| compound | symmetry | system | functional | remark | result | experiment |
|---|---|---|---|---|---|---|
| SrSnF2I2 | - | two-dimensional crystal | LDA | doubtful | ionization energy 6.3 eV | - |
| ScTeCl | - | sheet | r²SCAN | - | lattice constant a 4.479 Å; mean distance to the nearest neighbour 2.453 Å; height between the outermost atoms 5.942 Å; shortest distance from Sc to its first shell of neighbours 2.264 Å; longest distance from Sc to its first shell of neighbours 2.264 Å | - |
| trigonal Ge2As2Te5 | P-3m1, no. 164 | under uniaxial strain of +1% in the [11-20] direction | rev-vdW-DF2 | - | volume 28 Å³/atom | - |
| WMoSe4 | P-6m2 | +3% biaxial strain in the (0001) plane | GFN1-xTB (tight binding) | - | volume 20 Å³/atom | - |
| trigonal Ti3W3Al2C4 | P-3m1, no. 164 | (10-10) biaxial strain, ε = -0.75% | PBE | - | lattice constant c 18.60 Å; density 8.996 g/cm³; mean distance to the nearest neighbour 2.223 Å; shortest distance from Al to its first shell of neighbours 2.777 Å; longest distance from Al to its first shell of neighbours 3.032 Å; strain normal to the (10-10) plane 0.468 % | - |
| diamond cubic silicon | Fd-3m, no. 227 | - | GW (G0W0@PBE) | - | computed band gap 1.2 eV | band gap = 1.1 eV (diamond structure, 0 K) |
| rock-salt lithium chloride | - | - | GW (G0W0@LDA) | - | computed band gap 9.1 eV | band gap = 9.4 eV |
| Sn5Ge3 | P-43m | - | PBE | - | bulk modulus 43 GPa | - |